At the PET-OMAD-S (machine-learned potential) level, Cs2HgClBr3 [Immm] (+1% biaxial strain in the (100) plane) shows a strain energy per atom of 0.767 meV per atom and an average in-plane normal stress (+ tensile, − compressive) of 0.319 GPa.
At the mBEEF level, CaSn₂S₃ [I4/mmm] shows a theoretical bandgap energy of 0.5 eV.
According to LDA, Sr₂RhAuN [P4/mmm] has a V/N of 21 Å3/atom.
In the lab, GaAl3N4 (alloy, P63mc) shows a band gap of 5.2 eV (film, doped, 295 K, photoluminescence). At the DD-RSH-CAM level, GaAl₃N₄ [Amm2] (under uniaxial strain of -1% in the [100] direction) shows a theoretical E_g (direct) of 5.276 eV.
At the GLLB-SC level, BeSiSb2 [I-42d] shows a theoretical bandgap energy of 0.8 eV.
According to PBEsol, TiIr [Cmmm] has a bulk modulus of 246 GPa.
According to HSE06, Pt4Al [I4/m] has a V/N of 15 Å3/atom.
According to HSE06, Ta₂Mo₅ [I4/mmm] has a theoretical bandgap energy of 0.0 eV.
At the PBEsol level, LaLuV₂O₈ [I4̄m2] (+1% (001) biaxial strain, out-of-plane dimension fixed) shows a softest optical mode frequency at q = 0 (negative if unstable) of 92.05 1/cm, a mean electronic dielectric constant ε_∞ of 4.329, a long-wavelength index of refraction (isotropic average) of 2.081 and a linear birefringence (e-ray index minus o-ray index) of 0.218.
According to LDA, AuAsS₂ [Cm] (remark: doubtful: it relaxed to a cell whose proportions differ from the given one's by over 8%) has a V/N of 21 Å3/atom.
According to r²SCAN, RaGaO₆I [P312] has a directionally averaged hole effective mass (harmonic mean) of 2.175 m₀.
At the PET-MAD-S 1.6 (machine-learned potential) level, Ag₂InGaO₄ [P6̄m2] shows a G_VRH of 33.19 GPa, a Young's modulus E in the Hill approximation of 91.97 GPa, a C11 of 192.4 GPa, a C12 of 89.66 GPa, a C13 of 79.41 GPa and a C33 of 357.2 GPa.
At the LDA level, BN [F4̄3m] (under uniaxial strain of +1.2% in the [111] direction) shows a strain energy per atom of 2.583 meV per atom and a uniaxial stress σ (positive in tension) of 11.87 GPa.
According to r²SCAN, In2GaAlSb4 [R3m] has a density ρ of 5.255 g/cm3, a mean NN distance of 2.709 Å, a cell length a of 4.495 Å, a length of lattice vector c of 44.06 Å and an average of the 4 shortest interatomic distances from the Sb site of 2.754 Å.
When InP (F-43m) is measured, the highest zone-centre phonon is 308.2 cm⁻¹ (zincblende, 4.2 K, quoted from earlier work). According to r²SCAN, zinc-blende InP [F-43m] (remark: without LO-TO splitting) has a highest optical phonon frequency at Γ of 295 1/cm.
According to HSEsol, In4N2PAs [I-4] (-1.5% biaxial strain in the (001) plane) has a theoretical E_g (direct) of 0.534 eV, a strain energy per atom of 3.268 meV per atom and an average in-plane normal stress (+ tensile, − compressive) of -1.778 GPa.
At the HSE06 level, Al₅PAs₂Sb₂ [Imm2] shows a ΔH_f of -0.5 eV/atom.
Experimentally, unstrained CuSbS2 (Pnma) has a thermal conductivity of 1.5 W/(m K) (300 K). According to PBEsol, chalcostibite CuSbS₂ (+2.4% biaxial strain parallel to (100)) has a softest optical mode frequency at q = 0 (negative if unstable) of 30.77 1/cm, an orientation-averaged phonon thermal conductivity at room temperature of 2.404 W/m·K and a direction-averaged lattice contribution to the thermal conductivity at room temperature with every element isotopically pure of 2.410 W/m·K.
According to optB86b-vdW, SnHf4O9 [C2] has a V/N of 16 Å3/atom.
According to HSE06, CsAcSeTe [R3m] (under uniaxial strain of -2.4% in the [0001] direction) has a theoretical bandgap energy of 2.7 eV.
According to PET-MAD-S 1.6 (machine-learned potential), HfTa₂Nb₃C₆ [P4/mmm] has a softest optical mode frequency at q = 0 (negative if unstable) of 65.60 1/cm.
At the HSE03+SOC level, Ti₄TaV₃Mn₂ [Amm2] (uniaxially strained by +3% along [100], zero transverse strain) shows a theoretical bandgap energy of 0.0 eV.
At the r²SCAN+SOC level, CsRb₃Pt₂H₄ [Amm2] shows a V/N of 24 Å3/atom.
According to PBEsol, LiZrIrPb [F4̄3m] has a softest optical mode frequency at q = 0 (negative if unstable) of 134.7 1/cm, a mean electronic dielectric constant ε_∞ of 18.96, a long-wavelength index of refraction (isotropic average) of 4.354 and a linear birefringence (e-ray index minus o-ray index) of 0.000.
At the BEEF-vdW level, La₂Rh [Pnnm] shows a V/N of 33 Å3/atom.
At the rVV10 level, K₄SSe [C2/m] shows an average of the 3 shortest interatomic distances from the K site of 3.193 Å.
At the HSE06 level, NbAl2Mn3 [P4/mmm] shows a bulk modulus of 89 GPa.
According to HSE12s, rhombohedral KNbO3 [R3m] (-2% biaxial strain in the (11-20) plane) has a theoretical E_g (direct) of 4.517 eV.
At the SevenNet-0 (machine-learned potential) level, CaAlAsO [P6₃mc] shows a ΔH_f of -1.8 eV/atom.
According to MS2, Zr₄PdAg₃ [P4/mmm] has a density of electronic states g(E) within roughly 0.2 eV on either side of the Fermi level of 1.020 states/eV per atom.
According to PBEsol+SOC, Mg₂Er [Fd3̄m] has a total magnetic moment per atom of 0.8 μ_B/atom.
At the PET-MAD-S 1.6 (machine-learned potential) level, Zn₂SnGeN₄ [Pc] shows a V/N of 12 Å3/atom.